Simulation summary

- B2 MgAg in Pm-3m: PW91 elastic stiffness constant C44 48.17 GPa; vs observed: C44 = 49.4 GPa (beta', single crystal, 200 K)
- wurtzite GaSb in P63mc: PET-OMat-S (machine-learned potential) elastic stiffness constant C44 23.91 GPa, Hill-averaged Poisson ratio 0.240, Vickers hardness HV from an empirical formula 4.144 GPa, polycrystalline P-wave velocity 3.891 km s⁻¹, transverse sound velocity vt of the polycrystalline aggregate 2.277 km s⁻¹, Debye temperature ΘD from the average sound velocity 241.8 K; vs observed: GaSb (F-43m): Knoop hardness = 450 kgf/mm² (25 g load, orientation-dependent), longitudinal speed of sound = 4.3 km/s, transverse speed of sound = 2.52 km/s; GaSb (sphalerite, F-43m): Poisson's ratio = 0.3; GaSb (zincblende, F-43m): Debye temperature = 274 K (200 K, calorimetric)
- Mg3Bi2 in P-3m1, on the lattice of Mg3Sb2: PET-OMat-S+D3(BJ) (machine-learned potential) elastic stiffness constant C44 24.53 GPa, Hill-averaged Poisson ratio 0.379, polycrystalline P-wave velocity 3.501 km s⁻¹, transverse sound velocity vt of the polycrystalline aggregate 1.546 km s⁻¹, Debye temperature ΘD from the average sound velocity 177.0 K; vs observed: unstrained Mg3Bi2 (P-3m1): longitudinal speed of sound = 3.12 km/s (polycrystal, resonant ultrasound spectroscopy), transverse speed of sound = 1.522 km/s (polycrystal, resonant ultrasound spectroscopy), Debye temperature = 175 K (single crystal, calorimetric, T^3 term of low-temperature heat capacity)
- titanium nitride, on the lattice of ZrN: r²SCAN elastic stiffness constant C44 135.4 GPa, Hill-averaged Poisson ratio 0.135, polycrystalline P-wave velocity 6.828 km s⁻¹, transverse sound velocity vt of the polycrystalline aggregate 4.437 km s⁻¹, Debye temperature ΘD from the average sound velocity 631.8 K; vs observed: unstrained TiN (B1, Fm-3m): Debye temperature = 636 K (calorimetric, computed per mole of metal atoms only, low-temperature specific heat); unstrained TiN (cubic, Fm-3m): Poisson's ratio = 0.19
- AuInSb2 in P3m1, No. 156: PBEsol elastic stiffness constant C44 8.38 GPa
- Al2NAs in P3m1, on the lattice of Al2NP: PET-OMAD-S (machine-learned potential) elastic stiffness constant C44 28.22 GPa, Hill-averaged Poisson ratio 0.400, polycrystalline P-wave velocity 6.494 km s⁻¹, transverse sound velocity vt of the polycrystalline aggregate 2.653 km s⁻¹, Debye temperature ΘD from the average sound velocity 362.8 K
- ZrMg2SiO6 in R3, No. 146: MACE-MPA-0 (machine-learned potential) elastic stiffness constant C44 76.79 GPa, Hill-averaged Poisson ratio 0.245, polycrystalline P-wave velocity 7.776 km s⁻¹, transverse sound velocity vt of the polycrystalline aggregate 4.520 km s⁻¹, Debye temperature ΘD from the average sound velocity 685.8 K
- fcc ruthenium: PBEsol elastic stiffness constant C44 271.4 GPa, Hill-averaged Poisson ratio 0.252, polycrystalline P-wave velocity 7.010 km s⁻¹, transverse sound velocity vt of the polycrystalline aggregate 4.037 km s⁻¹, Debye temperature ΘD from the average sound velocity 562.2 K; vs observed: Ru (P63/mmc): transverse speed of sound = 3.93 km/s (single crystal, 295 K); Ru (hcp, P63/mmc): Poisson's ratio = 0.25, longitudinal speed of sound = 6530 m/s (293 K); Ru (hexagonal, P63/mmc): Debye temperature = 600 K (approximate)
- In4Te2SeS in P3m1, No. 156: PET-OMat-S+D3(BJ) (machine-learned potential) elastic stiffness constant C44 7.94 GPa, Hill-averaged Poisson ratio 0.296
- Zn6SSe4Te in P3m1, No. 156: Stillinger-Weber (force field) elastic stiffness constant C44 27.87 GPa, Hill-averaged Poisson ratio 0.317, polycrystalline P-wave velocity 4.919 km s⁻¹, transverse sound velocity vt of the polycrystalline aggregate 2.544 km s⁻¹, Debye temperature ΘD from the average sound velocity 296.4 K
- rock-salt hafnium nitride: revPBE elastic stiffness constant C44 117.6 GPa, Hill-averaged Poisson ratio 0.254, polycrystalline P-wave velocity 5.873 km s⁻¹, transverse sound velocity vt of the polycrystalline aggregate 3.371 km s⁻¹, Debye temperature ΘD from the average sound velocity 489.1 K; vs observed: C44 = 150 GPa (rock salt), Poisson's ratio = 0.28 (sound velocity), Debye temperature = 421 K (B1, calorimetric, computed per mole of metal atoms, not per mole of all atoms, low-temperature specific heat)
- ordered GaAs0.5Sb0.5 in P-4m2, No. 115, on the lattice of In2AsSb: PBE (remark: doubtful) elastic stiffness constant C44 23.24 GPa, Hill-averaged Poisson ratio 0.030, polycrystalline P-wave velocity 3.211 km s⁻¹, transverse sound velocity vt of the polycrystalline aggregate 2.235 km s⁻¹, Debye temperature ΘD from the average sound velocity 225.4 K
- tungsten: SCAN elastic stiffness constant C44 146.3 GPa, Hill-averaged Poisson ratio 0.292, polycrystalline P-wave velocity 5.266 km s⁻¹, transverse sound velocity vt of the polycrystalline aggregate 2.853 km s⁻¹, Debye temperature ΘD from the average sound velocity 378.7 K; vs observed: C44 = 160.72 GPa (bcc, single crystal, 300 K), Poisson's ratio = 0.28 (bcc), longitudinal speed of sound = 5320 m/s (293 K), transverse speed of sound = 2890 m/s (298 K, annealed), Debye temperature = 312 K (298 K)
- CuTi in P-6m2, No. 187: LDA elastic stiffness constant C44 48.57 GPa
- Zn3CdS2Se2 in R3m, No. 160: Stillinger-Weber (force field) elastic stiffness constant C44 30.12 GPa, Hill-averaged Poisson ratio 0.301, polycrystalline P-wave velocity 4.897 km s⁻¹, transverse sound velocity vt of the polycrystalline aggregate 2.611 km s⁻¹, Debye temperature ΘD from the average sound velocity 307.7 K
- niobium nitride in Fm-3m, No. 225, on the lattice of ZrN: PBE elastic stiffness constant C44 67.17 GPa, Hill-averaged Poisson ratio 0.285, polycrystalline P-wave velocity 6.353 km s⁻¹, transverse sound velocity vt of the polycrystalline aggregate 3.482 km s⁻¹, Debye temperature ΘD from the average sound velocity 503.2 K; vs observed: unstrained NbN (Fm-3m): C44 = 117 GPa (295 K, neutron scattering), Poisson's ratio = 0.26 (sound velocity), Debye temperature = 363 K (calorimetric, heat capacity); unstrained NbN (hexagonal epsilon-NbN, P63/mmc): longitudinal speed of sound = 8.77 km/s (ceramic, 300 K, ultrasonic interferometry), transverse speed of sound = 4.91 km/s (ceramic, 300 K, ultrasonic interferometry)
- CoPtFe3 in P4mm, No. 99: MACE-MPA-0 (machine-learned potential) elastic stiffness constant C44 119.1 GPa
- AlGaIn2Sb4 in R3m, No. 160: PET-OMat-S (machine-learned potential) elastic stiffness constant C44 18.68 GPa, Hill-averaged Poisson ratio 0.285, Vickers hardness HV from an empirical formula 3.165 GPa, polycrystalline P-wave velocity 3.706 km s⁻¹, transverse sound velocity vt of the polycrystalline aggregate 2.033 km s⁻¹, Debye temperature ΘD from the average sound velocity 209.8 K
- rock-salt lanthanum monoselenide: PBEsol elastic stiffness constant C44 16.29 GPa, Hill-averaged Poisson ratio 0.307, polycrystalline P-wave velocity 4.330 km s⁻¹, transverse sound velocity vt of the polycrystalline aggregate 2.286 km s⁻¹, Debye temperature ΘD from the average sound velocity 252.8 K; vs observed: Debye temperature = 231 K (calorimetric, low-temperature specific heat)
- CaYPS in P4/mmm: SevenNet-0 (machine-learned potential) elastic stiffness constant C44 32.80 GPa
- ordered In0.5Ga0.5N in P4/mmm, No. 123: PET-OMat-S (machine-learned potential) elastic stiffness constant C44 142.6 GPa
- Cu2LaSi in R-3m, No. 166: PET-OMat-S (machine-learned potential) elastic stiffness constant C44 29.01 GPa, Hill-averaged Poisson ratio 0.311, polycrystalline P-wave velocity 4.519 km s⁻¹, transverse sound velocity vt of the polycrystalline aggregate 2.367 km s⁻¹, Debye temperature ΘD from the average sound velocity 297.6 K
- Zr2CO in P4/mmm: MACE-MPA-0 (machine-learned potential) elastic stiffness constant C44 93.11 GPa, Hill-averaged Poisson ratio 0.301, polycrystalline P-wave velocity 7.645 km s⁻¹, transverse sound velocity vt of the polycrystalline aggregate 4.075 km s⁻¹, Debye temperature ΘD from the average sound velocity 582.9 K
- zirconium diselenide in P-3m1, No. 164: LDA (remark: doubtful) elastic stiffness constant C44 18.33 GPa, Hill-averaged Poisson ratio 0.190
- NiRu2Mo in P-6m2, No. 187: PET-OMat-S (machine-learned potential) elastic stiffness constant C44 96.61 GPa, Hill-averaged Poisson ratio 0.314, polycrystalline P-wave velocity 5.937 km s⁻¹, transverse sound velocity vt of the polycrystalline aggregate 3.095 km s⁻¹, Debye temperature ΘD from the average sound velocity 431.3 K
- SnHgCdS4 in I-4, No. 82: PET-OMat-S (machine-learned potential) elastic stiffness constant C44 18.48 GPa
- AcN in P63mc: PBEsol elastic stiffness constant C44 27.19 GPa, Hill-averaged Poisson ratio 0.405, polycrystalline P-wave velocity 3.555 km s⁻¹, transverse sound velocity vt of the polycrystalline aggregate 1.423 km s⁻¹, Debye temperature ΘD from the average sound velocity 165.8 K
- Ni2CoRu in R-3m, No. 166: PET-OMat-S (machine-learned potential) elastic stiffness constant C44 94.35 GPa, Hill-averaged Poisson ratio 0.292, polycrystalline P-wave velocity 6.010 km s⁻¹, transverse sound velocity vt of the polycrystalline aggregate 3.255 km s⁻¹, Debye temperature ΘD from the average sound velocity 475.4 K
- NbTa2CN2 in P-6m2, No. 187: PET-OMat-S (machine-learned potential) elastic stiffness constant C44 170.8 GPa, Hill-averaged Poisson ratio 0.241, polycrystalline P-wave velocity 6.838 km s⁻¹, transverse sound velocity vt of the polycrystalline aggregate 3.994 km s⁻¹, Debye temperature ΘD from the average sound velocity 589.5 K
- AlGaAsSb in R3m, No. 160: PET-OMAD-S+D3(BJ) (machine-learned potential) elastic stiffness constant C44 28.16 GPa, Hill-averaged Poisson ratio 0.281, Vickers hardness HV from an empirical formula 4.826 GPa, polycrystalline P-wave velocity 4.620 km s⁻¹, transverse sound velocity vt of the polycrystalline aggregate 2.550 km s⁻¹, Debye temperature ΘD from the average sound velocity 290.2 K
- strontium in Im-3m, No. 229: optB88-vdW elastic stiffness constant C44 14.90 GPa, Hill-averaged Poisson ratio 0.259; vs observed: Sr (fcc, Fm-3m): Poisson's ratio = 0.28 (polycrystal)
- Zn4S2SeTe in P3m1, No. 156: PET-OMat-S (machine-learned potential) elastic stiffness constant C44 22.52 GPa